First-principles data

YIrAgAl₅ in C2/m by r2SCAN+D3(BJ) -> volume per atom 17.9 Å³/atom
GeCl2Br2 in C2/c by PBEsol+D3 -> volume per atom 28.3 Å³/atom
Al₇P₂As₃Bi₂ in R3m, +0.8% (0001) biaxial strain by SG4 -> volume per atom 24.4 Å³/atom
Ag₂AlF₅ in Immm by PET-MAD-S 1.6 (machine-learned potential) -> volume per atom 12.9 Å³/atom
WGe2 in P6222 by DFT (PBEsol) -> volume per atom 14.9 Å³/atom
Sb₂S₃ in P2₁/m by r2SCAN+D3(BJ) -> volume per atom 25.0 Å³/atom; vs measured: Sb2S3 (Pnma): volume 24.16 Å³/atom (diffraction)
V2Mo2Se3Te5 in Cm, at 8 GPa by r2SCAN+rVV10 -> volume per atom 20.6 Å³/atom
Mg₂ScPd₉ in R3̄m, pressurized to 8 GPa by r2SCAN meta-GGA -> volume per atom 16.1 Å³/atom
Cu2Pb2PBi3 in C2 by r2SCAN meta-GGA -> volume per atom 30.0 Å³/atom
AgCd₂AlSe₄ in Cm, uniaxial strain ∥ [100]: +1.5% by PET-OMat-S (machine-learned potential) -> volume per atom 27.8 Å³/atom
LaPtSn₂Si in I4mm by DFT (PBEsol) -> volume per atom 22.4 Å³/atom
Ca₂AuO₂Cl in R3̄m by MACE-MPA-0+D3(BJ) (machine-learned potential) -> volume per atom 18.9 Å³/atom
Ti₃Fe₄Sn in P4/mmm by SCAN -> volume per atom 13.1 Å³/atom
antiperovskite Sc3InN in Pm-3m, at 6 GPa by r2SCAN meta-GGA -> volume per atom 16.9 Å³/atom; vs measured: Sc3InN (Pm-3m) at ambient pressure: volume 17.60 Å³/atom (diffraction)
zinc-blende SiGe, uniaxial strain ∥ [001]: -1.2% by HSE06 hybrid DFT -> volume per atom 21.3 Å³/atom
Na₂SnBrI₃ in I4mm, pressurized to 3 GPa by r2SCAN meta-GGA -> volume per atom 37.0 Å³/atom